DFT results

trigonal Mo2Nb3HfC3 (P3m1) | GGA-PBE | cell volume per atom: 13.9 Å³ per atom
SrCaSn2O6 (Fm-3m), at 5 GPa | PBE+D3 | cell volume per atom: 13.3 Å³ per atom
cubic GaMo4Te8 (F-43m), +2% biaxial strain in the (001) plane | PET-OMat-S (machine-learned potential) | cell volume per atom: 26.1 Å³ per atom
trigonal Sn6S5Se (P-3m1) | MACE-MPA-0 (machine-learned potential) | cell volume per atom: 25.6 Å³ per atom
Hf2ZrTiO8 (P-4m2) | GGA-PBE | cell volume per atom: 11.1 Å³ per atom
Mg2PCl (R3m), +2.4% biaxial strain in the (0001) plane | MACE-MPA-0 (machine-learned potential) | cell volume per atom: 26.2 Å³ per atom
Cd2ZnTe3 (Imm2) | MACE-MPA-0 (machine-learned potential) | cell volume per atom: 34.3 Å³ per atom
trigonal TiK2F6 (P-3m1) | GGA-PBEsol | cell volume per atom: 14.6 Å³ per atom [experimental value: volume = 14.63 Å³/atom (diffraction)]
PtPd3Ge2Si2 (Pm) | optB88-vdW | cell volume per atom: 16.2 Å³ per atom
rhombohedral GaScY2N4 (R-3m) | GGA-PBEsol | cell volume per atom: 12.3 Å³ per atom
cubic In3Lu (Pm-3m) | GGA-PBE | cell volume per atom: 24.6 Å³ per atom [experimental value: volume = 23.59 Å³/atom (diffraction)]
monoclinic W2Zn3Mg3N8 (Pm) | SevenNet-l3i5 (machine-learned potential) | cell volume per atom: 13.0 Å³ per atom
2H-GaCuO2 (P63/mmc) | GGA-PBEsol | cell volume per atom: 11.1 Å³ per atom [experimental value: GaCuO2 (R-3m): volume = 11.32 Å³/atom (diffraction)]
hexagonal VTaSi4 (P6222) | LDA | cell volume per atom: 13.2 Å³ per atom
Co4GeSi3 (P21), at 10 GPa | GGA-PBE | cell volume per atom: 10.8 Å³ per atom
Cd2Zn3S4Se (R3m), -3.6% biaxial strain in the (0001) plane | GGA-PBE | cell volume per atom: 22.1 Å³ per atom
MoCoAl10 (R-3), -1% uniaxial strain along [1-100] | EAM (force field) | cell volume per atom: 16.3 Å³ per atom
orthorhombic WNbO4 (Cmmm), at 4 GPa | GGA-PBEsol | cell volume per atom: 11.2 Å³ per atom
TiPd4Te6Se4 (P3m1) | rev-vdW-DF2 | cell volume per atom: 23.3 Å³ per atom
tetragonal NiCo3Cs4F12 (I4/mmm) | PBE+U | cell volume per atom: 15.6 Å³ per atom
CuPt-ordered Ga0.5Al0.5As, at 3 GPa | MACE-MPA-0 (machine-learned potential) | cell volume per atom: 22.7 Å³ per atom
monoclinic Co4B3 (C2/c), -0.5% uniaxial strain along [001] | GGA-PBE | cell volume per atom: 8.3 Å³ per atom
monoclinic FeAu2ScO4 (C2/m), +1% biaxial strain in the (001) plane | SevenNet-0 (machine-learned potential) | cell volume per atom: 13.8 Å³ per atom
Ti3VSi4 (Pmmm), -3% biaxial strain in the (010) plane | MACE-MPA-0 (machine-learned potential) | cell volume per atom: 13.9 Å³ per atom
orthorhombic tridymite (SiO2) (C2221), -4.5% uniaxial strain along [010] | rigid-ion Morse (force field) (remark: doubtful: it relaxed to a cell whose proportions differ from the given one's by over 8%) | cell volume per atom: 14.4 Å³ per atom [experimental value: unstrained SiO2 (C2221): volume = 15.08 Å³/atom (diffraction)]
tetragonal In3P2Sb (I-4m2) | MACE-MPA-0 (machine-learned potential) | cell volume per atom: 29.6 Å³ per atom
alpha-Sn (Fd-3m) | LDA | cell volume per atom: 33.6 Å³ per atom [experimental value: volume = 34.19 Å³/atom (diffraction)]
Mg3CdHgSSe4 (Pm), +2.4% biaxial strain in the (001) plane | GGA-PBEsol | cell volume per atom: 27.1 Å³ per atom
antifluorite Li2Te, -4.5% uniaxial strain along [001] | PET-OMAD-S (machine-learned potential) | cell volume per atom: 21.8 Å³ per atom [experimental value: unstrained Li2Te (Fm-3m): volume = 22.93 Å³/atom (diffraction)]
NbW3Se8 (Imm2) | GFN1-xTB (tight binding) | cell volume per atom: 18.5 Å³ per atom
tetragonal Li2SiWO6 (P4/m) | r²SCAN | cell volume per atom: 9.4 Å³ per atom
rhombohedral ordered Cd0.5Zn0.5Te (R3m), -3% biaxial strain in the (0001) plane | SevenNet-0+D3(BJ) (machine-learned potential) | cell volume per atom: 30.3 Å³ per atom